Computed values

We ran PET-OMAD-S (machine-learned potential) on Li (space group Im-3m) and found that its volume is 20.2 Å³/atom. Experiment gives it a volume of 21.63 Å³/atom (293 K, diffraction).
When Li2YLuS4 (space group I-4m2, tetragonal) is calculated with SCAN, the volume is 19.8 Å³/atom.
We ran PBEsol on Er3InO (space group Pm-3m, cubic) and found that its magnetic moment is 1.43 μB/atom.
We ran rVV10 on WTaS2Se2 (space group P-6m2, hexagonal) and found that its volume is 20.7 Å³/atom.
When BaRhSnGe2 (space group I4mm, tetragonal) is calculated with MACE-MPA-0 (machine-learned potential), the polycrystalline shear modulus in the Voigt-Reuss-Hill approximation is 30.31 GPa, the polycrystalline Young's modulus (Hill) is 79.59 GPa, the elastic stiffness constant C11 is 112.6 GPa, the elastic stiffness constant C12 is 45.13 GPa, the elastic stiffness constant C13 is 52.77 GPa and the elastic stiffness constant C33 is 111.8 GPa.
We ran LDA on Co4Ga3Ge (space group P4/mmm) and found that its density of states N(E) averaged over approximately EF ± 0.2 eV is 0.702 states/eV per atom, its spin polarisation of the electronic states near the Fermi level is 18.44 % and its maximum local spin moment is 0.450 μB.
We ran r²SCAN on Ga3NP2 (space group Imm2) (on the lattice of Al3NP2) and found that its average nearest-neighbour interatomic distance is 2.086 Å and its first-shell ⟨d⟩ at the Ga site is 2.007 Å.
When Ba2Cu3Ga (space group Pmm2, orthorhombic) is calculated with MACE-MPA-0 (machine-learned potential), the lowest optical phonon frequency at Γ (imaginary shown as negative) is 54.19 cm-1.
When AuCu2SbS4 (space group I-42m, tetragonal) is calculated with HSE06 (remark: without LO-TO splitting), the highest-frequency Γ mode without LO–TO splitting is 355 cm-1.
When Ba3RaF8 (space group Pm-3m) is calculated with r²SCAN-L, the conduction-band effective mass is 0.51 m₀.
When PbCd3Se2Te2 (space group Amm2, orthorhombic) is calculated with HSE06, the calculated minimum direct band gap is 2.032 eV and the harmonic mean of the directional hole effective masses is 0.656 m₀.
We ran r²SCAN on Tl2MnSnS4 (space group I-42m, tetragonal) and found that its volume is 25.5 Å³/atom.